Formula  Symmetry  Case  Theory  Remark  Result  experimental value
LiSiBO4  I-4  start: r²SCAN  GW (G0W0@r²SCAN)  -  calculated band gap 10.34 eV  -
hexagonal GdAl₃O₆  P6₃/m  -  PBE  -  volume 10.7 Å³ per atom  -
FePO₄-II  -  -  r²SCAN+U with spin-orbit coupling  -  canting angle 0.59 °; weak moment per magnetic atom 0.050 μB  -
Sr2CdAs2  Cmc21  -  r²SCAN+rVV10  -  density 5.10 g/cm³; energy above competing phases -72 meV/atom; cohesive energy 3.42 eV/atom  -
monoclinic U₃CS  Cm  -  r²SCAN  -  density 13.71 g/cm³; cohesive energy 6.14 eV/atom; states at Fermi level 1.025 per eV per atom  -
NaFePt2O6  P21/m  -  r²SCAN+U  -  density 8.22 g/cm³; energy above competing phases 63 meV/atom  -
orthorhombic TlAuS  Pmma  -  r²SCAN+rVV10  -  density 9.29 g/cm³; energy above competing phases 22 meV/atom; cohesive energy 3.37 eV/atom  -
trigonal Eu₂C₆S  P3̄m1  -  r²SCAN  -  largest atomic moment 6.77 μB; magnetisation 1.30 T; size of the spin polarisation at Fermi level 35 %; lead of parallel spins over the best other order 6 meV per magnetic atom  -
orthorhombic MnWN₂  Pbcm  -  r²SCAN  -  formation energy -0.63 eV per atom  -
LiCaCuF6  P-31c  -  r²SCAN  the magnetic order is undecided  largest atomic moment 1.23 μB; magnetisation 0.22 T; lead of parallel spins over the best other order 0.0 meV per magnetic atom  -
calcite-type AlBO₃  -  -  the RPA on formation and cohesion (on PBEsol's orbitals)  -  formation energy by the RPA -2.97 eV per atom; cohesive energy by the RPA 6.15 eV per atom  -
Cu3BSe3  R3  -  HSE06  -  calculated least direct gap 1.28 eV  -
orthorhombic CaAu₂Zn  Cmcm  -  r²SCAN  -  shear modulus 27 GPa; Young's modulus 72 GPa  -
monoclinic CoFeO(PO₄)  C2/c  -  r²SCAN  -  calculated band gap 0.74 eV  -
tetragonal Zr₂CuH₂  I4/mmm  -  r²SCAN  -  formation energy -0.40 eV per atom  -
orthorhombic FeO(OH)  Fdd2  -  a study of an altermagnet's splitting in HSE06 (with r²SCAN's k-mesh correction)  -  mean altermagnetic splitting in HSE06 0.096 eV  -
orthorhombic OsIr  Pmma  -  PBE  -  magnetic moment 0.00 μB per atom  -
cubic Cs₂TlMoF₆  Fm3̄m  -  r²SCAN  -  density 5.44 g/cm³; energy above competing phases -21 meV/atom; cohesive energy 4.13 eV/atom  density 5.32 g/cm³ (elpasolite, powder)
Li4MgP2  R3m  -  LAK  -  calculated band gap 2.17 eV  -
NiAl3  Cmcm  -  PBE  -  density 3.91 g/cm³; energy above competing phases 38 meV/atom; cohesive energy 4.13 eV/atom; states at Fermi level 0.26 per eV per atom  NiAl3 (ε, Pnma): density 3.95 g/cm³
orthorhombic Cs₄InCrCl₈  Cmmm  -  r²SCAN+U  -  volume 34.7 Å³ per atom  -
CuF2  P42/n  -  r²SCAN+D4  -  volume 11.1 Å³ per atom  CuF2 (P21/c): volume 11.45 Å³/atom (diffraction)
CuSe3Br  Pmna  -  HSEsol  -  formation energy -0.23 eV per atom  -
monoclinic Sr₂NiF₇  C2/m  -  r²SCAN+U  -  volume 15.3 Å³ per atom  -